Calculated properties

tetragonal KTl₂NbTe₄ (No. 121) by r2SCAN+rVV10 => magnetic moment 0.00 μB/atom
tetragonal AcRh₂Zn₂ (No. 139) by DFT (PBE) => magnetic moment 0.00 μB/atom
rhombohedral NaLi₂AlF₆ (No. 146) by r2SCAN+rVV10 => magnetic moment 0.00 μB/atom
tetragonal CoIr₄Al₅ (No. 123) by r2SCAN meta-GGA => magnetic moment 0.00 μB/atom
monoclinic Ni₅F₁₂ (No. 12) by r2SCAN+U (remark: the magnetic order is undecided) => magnetic moment 0.00 μB/atom
hexagonal Na₂CdGe (No. 194) by r2SCAN meta-GGA => magnetic moment 0.00 μB/atom
rhombohedral Ba₂CdTeO₆ (No. 148) by DFT (PBE) => magnetic moment 0.00 μB/atom
Rb2Ge2O3 (R-3m) by r2SCAN+rVV10 => magnetic moment 0.00 μB/atom
orthorhombic FeCl₂·2H₂O (No. 71) by r2SCAN+U+rVV10 => magnetic moment 0.00 μB/atom [observed: FeH4(ClO)2 (C2/m): saturation moment per atom 0.4722 μB (in a saturating field, 4 K, static-field magnetization)]
triclinic GeSbH₄Cl₃ (No. 1) by HSE06+D3 => magnetic moment 0.00 μB/atom
rhombohedral FeO (No. 166) by r2SCAN+U => magnetic moment 0.28 μB/atom
rhombohedral NaBaFeIrO₆ (No. 146) by r2SCAN+U => magnetic moment 0.00 μB/atom
tetragonal UNiAs₂ (No. 129) by r2SCAN meta-GGA => magnetic moment 0.00 μB/atom
orthorhombic CsCl (No. 38) by r2SCAN+rVV10 => magnetic moment 0.00 μB/atom
hexagonal MgReC₂ (No. 194) by r2SCAN meta-GGA => magnetic moment 0.00 μB/atom
VWCN (Pmm2) by r2SCAN meta-GGA => magnetic moment 0.00 μB/atom